Computed values

Crystal & Symmetry & Case & Functional & Remark & Result & measured \\
\hline
AlBN2 & #156 & -2.4% biaxial strain parallel to (0001) & HSE06@PBE & - & computed lowest direct bandgap 6.611 eV & - \\
In2Si2O7 & C2/m & +2% biaxial strain in the (001) plane, other dimensions held & mBJ & doubtful & hole effective mass (harmonic mean over directions) 2.829 m_e & - \\
TiTaRuCo & #99 & biaxially strained by +3% in the (110) plane, cell otherwise fixed & GGA-PBE & - & electronic density of states near the Fermi level (within about 0.2 eV) 0.663 states/eV per atom; spin polarisation in the vicinity of the Fermi level 37.36 %; maximum spin magnetic moment on a single atom 1.390 μB; strain-induced change in total energy 33.99 meV atom⁻¹; mean in-plane stress σ_∥ (positive = tensile) 11.88 GPa & - \\
Na6O2BrI & P4/mmm & - & PBE+D4 & - & computed energy gap 1.90 eV & - \\
ordered Ge0.75Si0.25O2 & #3 & +1% biaxial strain parallel to (001) & GGA-PBEsol & - & computed lowest direct bandgap 2.490 eV & - \\
MgGeO3 & #155 & - & SCAN & - & computed lowest direct bandgap 3.682 eV & MgGeO3 (Pbca): optical gap = 5.68 eV (polycrystal, 295 K, diffuse reflectance) \\
SrC2N2Se2 & #15 & - & PBE+D3(BJ) & doubtful & CBM effective mass 1.71 m_e & - \\
SiC & #187 & +2.4% biaxial strain parallel to (0001) & rev-vdW-DF2 & - & strain-induced change in total energy 31.95 meV atom⁻¹; mean in-plane stress σ_∥ (positive = tensile) 14.70 GPa & - \\
HfO2 & #137 & +2% biaxial strain parallel to (110) & r²SCAN & - & V/N 11.3 A^3/atom & unstrained HfO2 (P21/c): volume = 11.53 Å³/atom (diffraction) \\
zinc blende ZnS & - & -1% biaxial strain parallel to (001) & DFT-LDA & - & ε_s 8.7 & unstrained ZnS (β, F-43m): static permittivity = 8.6 (300 K) \\
NdS & #225 & -2% biaxial strain parallel to (001) & GGA-PBEsol & - & electronic density of states near the Fermi level (within about 0.2 eV) 7.021 states/eV per atom; average band velocity magnitude at E_F 0.395 10⁵ m/s; spin polarisation in the vicinity of the Fermi level 96.02 %; maximum spin magnetic moment on a single atom 3.393 μB & - \\
ordered Sn0.25Ge0.75 & #156 & - & GFN1-xTB (tight binding) & - & V/N 26.2 A^3/atom & - \\
AlN & - & - & PBE+D2 & - & hole effective mass (harmonic mean over directions) 0.663 m_e & - \\
Zn2VAsO7 & #12 & C2/m ordering, 0% unlike pairs & PBE0 & - & computed energy gap 4.35 eV & - \\
ordered Zr0.5Ti0.5N & #12 & - & PET-OMAD-S (machine-learned potential) & - & V/N 10.6 A^3/atom & - \\
Ag3ClBr2 & #164 & - & PBE+D4 & - & lowest ω_opt(Γ) (< 0 if imaginary) 37.15 cm-1 & - \\
RbAlBr4 & #14 & - & PET-OMat-S (machine-learned potential) & - & V/N 32.8 A^3/atom & - \\
SrCa2F6 & #139 & - & PET-MAD-S 1.6 (machine-learned potential) & - & single-crystal elastic constant C44 34.08 GPa; Voigt-Reuss-Hill Poisson ratio ν_VRH 0.286; v_L (polycrystal) 6.122 km s⁻¹; S-wave velocity of the polycrystalline material 3.351 km s⁻¹; θ_D^el 457.3 K & - \\
rock-salt AlAs & Fm-3m & - & GFN1-xTB (tight binding) & - & bulk modulus B_0 91 GPa & AlAs (F-43m): bulk modulus = 74 GPa (X-ray diffraction in a diamond anvil cell) \\
MnCo3PbSn3 & #146 & - & r²SCAN & doubtful: it includes the strain energy of another functional's geometry & ΔH_f 0.32 eV/atom & - \\
MgZnO2 & P4/mmm & +3% biaxial strain in the (001) plane, other dimensions held & GGA-PBE & without LO-TO splitting & top zone-centre optical mode 470 cm-1 & - \\
ordered Hf0.5Zr0.5PBr & - & 2D slab, constrained to the HfZrP2Cl2 lattice & HSE06@PBE & - & computed lowest direct bandgap 2.780 eV & - \\
HgBa2CuO4 & #123 & +3% biaxial strain parallel to (001) & GGA-PBEsol & - & V/N 18.5 A^3/atom & - \\
rutile VO2 & - & - & GGA-PBE & - & net spin moment 0.33 μB per atom & - \\